DFT results

Sn₂HfSiO₈ (space group #44) / LDA (remark: doubtful: it includes the strain energy of another functional's geometry) / ΔH_f -2.6 eV/atom
Ti₂Au₃ (space group #12) / LDA / D(E) averaged from about 0.2 eV below to about 0.2 eV above E_F 1.275 states/eV per atom / spin polarization P close to the Fermi level 19.87 % / max. atomic spin moment m_s 0.291 Bohr magnetons
TiRuSi2 (space group Pmn21) / PET-OMat-S (machine-learned potential) / volume 14 Å^3/atom
RhMn (space group #166) / PBEsol (remark: not the ground state; doubtful) / volume 12 Å^3/atom; vs experimental value: RhMn (Pm-3m): volume 14.20 Å³/atom (diffraction)
GaAl₂N₃ (space group #164), [0001], [1-100] shear strain component = +3.6% / PET-OMAD-S (machine-learned potential) / mean κ_lat (T = 300 K) 16.02 W/m·K / phonon thermal conductivity perpendicular to the c-axis at room temperature 16.72 W/m·K / lattice contribution to the c-axis thermal conductivity at room temperature 14.61 W/m·K / orientation-averaged phonon thermal conductivity at room temperature for isotopically pure material 16.12 W/m·K
Cu2POF5 (space group Imm2) / r2SCAN (remark: doubtful: it relaxed to a cell whose proportions differ from the given one's by over 8%) / softest optical mode frequency at q = 0 (negative if unstable) -114.4 cm⁻¹ / mean clamped-ion dielectric constant 2.448 / directionally averaged long-wavelength refractive index 1.565
LiAgB₂S₄ (space group #82) / HSE06 / ΔH_f -0.6 eV/atom
BaAg₂GaSn (space group #44) / PBEsol / softest optical mode frequency at q = 0 (negative if unstable) 41.62 cm⁻¹ / electron-phonon coupling constant λ 0.832 / electron mean free path λ (300 K) 4.998 nm
TaW₇ (space group #123) / HSE06 / softest optical mode frequency at q = 0 (negative if unstable) 131.9 cm⁻¹
NaBiSe₂ (space group #166) / PET-OMat-S (machine-learned potential) / softest optical mode frequency at q = 0 (negative if unstable) 69.31 cm⁻¹
InAl5N6 (space group P3m1) / r2SCAN / ΔH_f -1.3 eV/atom
YFe2Zn (space group R3m) / PBEsol+SOC / magnetic moment 0.6 Bohr magnetons per atom